r2SCAN meta-GGA predicts that W3MoO12 (Cm) (+2.4% uniaxial strain along [100]) has a unit cell dimension a of 10.98 angstrom, a b-axis length of 10.81 angstrom, a c lattice constant of 3.802 angstrom, a mass per unit volume of 6.173 g/cc, a mean nearest-neighbor separation of 1.790 angstrom and a shortest Mo–X distance (X in the first shell) of 1.753 angstrom.
MACE-MPA-0 (machine-learned potential) predicts that RbMn2AsSe (I-4m2) (remark: not the ground state) has an average volume per atom of 29 Å³ per atom.
DFT-LDA gives O6 Pb2 Sn1 Ti1 (I4/m, no. 87) (+1% biaxial strain in (110), no Poisson relaxation) (remark: doubtful) a me* of 0.33 m₀.
MACE-MPA-0+D3(BJ) (machine-learned potential) gives Al1 Lu2 O6 Sc1 (P-6m2, no. 187) an average volume per atom of 12 Å³ per atom.
r2SCAN meta-GGA predicts that a sheet of Pb2SSe (+0.5% biaxial strain in its plane) (remark: doubtful) has a me* of 0.15 m₀.
EAM (force field) gives Ta1 W2 (Fmmm, no. 69) (remark: without LO-TO splitting) a highest phonon wavenumber at q = 0 (without LO–TO splitting) of 200 1/cm.
r2SCAN meta-GGA predicts that Si2CGe (Pm) (-2.25% biaxial strain in the (001) plane) has an average DOS within approximately ±0.4 eV of the Fermi level of 0.120 states/eV per atom.
RPBE gives Ge1 Ni1 Ti1 (P4/nmm, no. 129) an average DOS within approximately ±0.2 eV of the Fermi level of 0.493 states/eV per atom.
GGA-PBE gives a sheet of Mo1 S2 Se2 W1 (in-plane strain: +1.6%, biaxial) (remark: doubtful) a VBM depth below vacuum of 5.3 eV.
DFT-LDA gives a sheet of AsSbSTe2 (+1.6% biaxial strain in its plane) a strain energy of 4.172 meV/atom and a mean normal membrane stress (tension positive) of 1.507 N/m.
GGA-PBE gives Rb2TaNbO6 (Fm-3m) (remark: doubtful) a harmonic average of the effective mass of holes over crystal directions of 1.483 m₀.
GGA-PBE predicts that Ba3 Hf2 O9 Sn1 (P4/mmm, no. 123) (remark: doubtful) has a harmonic average of the effective mass of holes over crystal directions of 1.242 m₀.
PET-OMat-S (machine-learned potential) predicts that AgIn (P4/mmm) (started as P4/mmm) has a formation energy of 0.0 eV/atom.
DFT-LDA predicts that 2H-WTe2 (P63/mmc, no. 194) has a calculated smallest valence-to-conduction band gap at the same k-point of 0.889 eV.
DFT-LDA predicts that Pb4 Se5 Sn1 (I4/mmm, no. 139) (+1.6% biaxial strain in (001), no Poisson relaxation) has a strain energy of 6.574 meV/atom and a mean in-plane stress σ∥ (positive = tensile) of 2.272 GPa.
GGA-PBEsol predicts that Cu2 In2 S3 Se1 (C2, no. 5) (+1% uniaxial strain parallel to [010]) has a maximum distance from In to its first-shell neighbors of 2.591 angstrom and a mean strain normal to the load axis of -0.400 %.
HSE06 hybrid DFT predicts that cubic CsSnBr3 (Pm-3m) has a calculated smallest valence-to-conduction band gap at the same k-point of 1.254 eV.
PET-OMat-S (machine-learned potential) predicts that Cd2 S1 Se1 (I212121, no. 24) ((001)-plane biaxial strain: +2%) has an average volume per atom of 28 Å³ per atom.
GGA-PBEsol gives N1 W1 (P63/mmc, no. 194) an average DOS within approximately ±0.2 eV of the Fermi level of 0.308 states/eV per atom and an energy difference ΔE with respect to the P63mc phase of -0.21 meV/atom.
When Cd1 O4 Zn3 (alloy, P63mc) is measured, the band gap is 2.46 eV (film, near-band-edge luminescence). GGA-PBE predicts that Cd1 O4 Zn3 (Amm2, no. 38) has a calculated band gap of 0.2 eV.
r2SCAN meta-GGA predicts that CaPbZr2S6 (Pmm2) (remark: doubtful: it relaxed to a cell whose proportions differ from the given one's by over 8%) has a formation energy of -1.6 eV/atom.
GGA-PBE predicts that C2 Nb1 Ta1 (P-6m2, no. 187) has an average DOS within approximately ±0.2 eV of the Fermi level of 0.462 states/eV per atom, a ⟨vF⟩ of 5.834 10⁵ m/s, an orientationally averaged unscreened plasma frequency of 6.220 eV, a Drude plasma frequency for light polarized in the basal plane of 5.485 eV, a Drude plasma energy ħω_p along the c axis of 7.474 eV and a direction-averaged ρλ of 8.856 10⁻¹⁶ Ω m².
GGA-PBEsol gives Sc7AlN8 (C2/m) (+1.2% uniaxial strain along [100]) a unit cell dimension a of 13.84 angstrom, a b-axis length of 3.123 angstrom, a c lattice constant of 10.40 angstrom, a mass per unit volume of 4.306 g/cc, a mean nearest-neighbor separation of 2.193 angstrom and a shortest Sc–X distance (X in the first shell) of 2.192 angstrom.
r2SCAN meta-GGA predicts that B2 Mn1 Ni3 O8 (Pmc21, no. 26) has a magnetic moment per atom of 0.6 Bohr magnetons per atom.
GGA-PBE predicts that 14H-SiC (P3m1) (+1.5% biaxial strain in the (10-10) plane, other dimensions held) has a mean nearest-neighbor separation of 1.905 angstrom, a shortest C–X distance (X in the first shell) of 1.905 angstrom and a maximum distance from C to its first-shell neighbors of 1.929 angstrom.
r2SCAN+rVV10 gives Mo1 Re1 Te8 W2 (Pm, no. 6) an average DOS within approximately ±0.4 eV of the Fermi level of 0.319 states/eV per atom.
PBE+D3 predicts that stage-1 RbC8 (-1.5% uniaxial strain parallel to [010]) (remark: doubtful) has an average DOS within approximately ±0.4 eV of the Fermi level of 0.182 states/eV per atom.
GGA-PBE predicts that N2 Nb1 Ti1 (P4/mmm, no. 123) has an average volume per atom of 10 Å³ per atom.
DFT-LDA predicts that Cs1 Rb4 (C2/m, no. 12) (remark: doubtful) has an electronic density of states at the Fermi level N(EF) of 0.910 states/eV per atom.
rev-vdW-DF2 predicts that Ge2 S5 Sc2 (P-3m1, no. 164) has a formation energy of -1.3 eV/atom.
GGA-PBE predicts that C4 Si3 Sn1 (P3m1, no. 156) has a Voigt–Reuss–Hill shear modulus of 144.0 GPa, a Young's modulus E in the Hill approximation of 341.9 GPa, a C11 of 389.4 GPa, a C12 of 91.67 GPa and a C13 of 55.16 GPa.
PET-OMat-S (machine-learned potential) gives Mo2 Rh1 Ru3 W2 (Pm, no. 6) (under uniaxial strain of -3.6% in the [100] direction, other dimensions fixed) a strain energy of 25.48 meV/atom and a uniaxial stress (tension positive) of -15.98 GPa.